Simulation summary

The (010) surface of Pb2SnS3 [P21/m] (4.2 Å film) was studied in HSE06@PBE, where its calculated minimum vertical band gap equals 2.338 eV.

In experiments on GaP0.5As0.5 (alloy, F-43m), the smallest direct gap is 2.04 eV (polycrystal, 1e+17 carriers per cm³, 300 K, electroreflectance). The (11-20) surface of Ga2PAs [P3m1] (4.0 Å film) was studied in HSE06@PBE, where its calculated minimum vertical band gap equals 2.607 eV.

H4NF(10-10) [P63mc] (thickness t = 11.3 Å) was studied in HSEsol, where its calculated minimum vertical band gap equals 7.525 eV.

Within LDA, a two-dimensional (2D) nanosheet of ordered InSe0.5S0.5 [R3m] (1 ML) is found to have a calculated minimum vertical band gap of 1.617 eV.

Experiment gives BN (hexagonal (layered), P63/mmc) a smallest direct gap of 6.42 eV (film, 300 K, photocurrent excitation spectroscopy). boron nitride [F-43m] was studied in PBEsol, where its calculated minimum vertical band gap equals 8.800 eV.

In the lab, PbCl2 (Pnma) shows a band gap of 4.86 eV (probably a direct gap, at an unstated temperature, from optical spectra, on microcrystals embedded in NaCl). Within PBEsol, lead chloride(110) [Fm-3m] (thickness t = 9.8 Å) is found to have a calculated minimum vertical band gap of 3.565 eV.

Within LAK, SnHfO4 [Cmmm] is found to have a calculated minimum vertical band gap of 3.321 eV.

ordered In0.25Ga0.25Al0.5N(100) [I-4] (thickness t = 4.5 Å) was studied in PBE0@PBE, where its calculated minimum vertical band gap equals 2.539 eV.

Experimentally, MoO3 (orthorhombic alpha-MoO3, Pnma) has a smallest direct gap of 3.2 eV (nanostructure, diffuse reflectance spectroscopy). A sheet of MoO3-II [P21/m] (2 layers) was studied in LDA, where its calculated minimum vertical band gap equals 2.528 eV.

Within HSE06@PBE, ZrSnS4 [Imma] is found to have a calculated minimum vertical band gap of 1.163 eV.

When bulk LiCl (Fm-3m) is measured, the optical gap is 8.6 eV (lowest absorption peak). rock salt lithium chloride(110) [Fm-3m] (thickness t = 14.3 Å) was studied in PBEsol, where its calculated minimum vertical band gap equals 5.200 eV.

The (010) surface of SnGeTe2 [Cm] (12.9 Å film) was studied in r2SCAN, where its calculated minimum vertical band gap equals 0.897 eV.

As measured, Ga0.5In0.5As (alloy, F-43m) has a band gap of 0.81 eV. Within HSE06, CuPt-ordered InGaAs2 [R3m] is found to have a calculated minimum vertical band gap of 0.499 eV.

ordered Sn0.5Si0.5O2(110) [C2221] (thickness t = 10.2 Å) was studied in HSE06@PBE, where its calculated minimum vertical band gap equals 4.581 eV.

Within LDA, a two-dimensional (2D) nanosheet of ordered BiSbSe0.5Te2.5 [C2/m] (2-layer) is found to have a calculated minimum vertical band gap of 0.501 eV.

Experimentally, bulk WS2 (3R, R3m) has a smallest direct gap of 2.06 eV (77 K, A exciton transition energy, exciton binding not added). Within LDA, a sheet of 3R-WS2 [R3m] (3 layers) is found to have a calculated minimum vertical band gap of 1.749 eV.

In the lab, SrTiO3 (I4/mcm) shows a band gap of 3.2 eV (single crystal, 4.2 K, spectroscopic ellipsometry). tetragonal SrTiO3 [I4/mcm] was studied in HSE06, where its calculated minimum vertical band gap equals 3.475 eV.

A two-dimensional (2D) nanosheet of GST124 [R3m] (1 ML) was studied in rev-vdW-DF2, where its calculated minimum vertical band gap equals 0.558 eV.

When In0.5Al0.5P (alloy, F-43m) is measured, the smallest direct gap is 2.69 eV (film, 5 K). Within LDA, CuPt-ordered In0.5Al0.5P [R3m] is found to have a calculated minimum vertical band gap of 1.464 eV.

When bulk NaCl (Fm-3m) is measured, the band gap is 9.0 eV. Within LDA, sodium chloride(110) (thickness t = 4.0 Å) is found to have a calculated minimum vertical band gap of 4.380 eV.

Within LDA, ordered InP0.2As0.4Sb0.4(11-20) [R3m] (thickness t = 8.9 Å) is found to have a calculated minimum vertical band gap of 0.714 eV.

Experimentally, bulk Nb2O5 (orthorhombic, Pbam) has a band gap of 3.5 eV. Within PW91, the (010) surface of Nb2O5 [Pmmn] (6.4 Å film) is found to have a calculated minimum vertical band gap of 2.615 eV.

Measurements on bulk Bi2Te3 (R-3m) find a smallest direct gap of 0.18 eV. A two-dimensional (2D) nanosheet of bismuth telluride [R-3m] (2-layer) was studied in PBE+D3(BJ), where its calculated minimum vertical band gap equals 0.592 eV.

BAl2P2As(100) [Imm2] (thickness t = 3.7 Å) was studied in r2SCAN, where its calculated minimum vertical band gap equals 2.257 eV.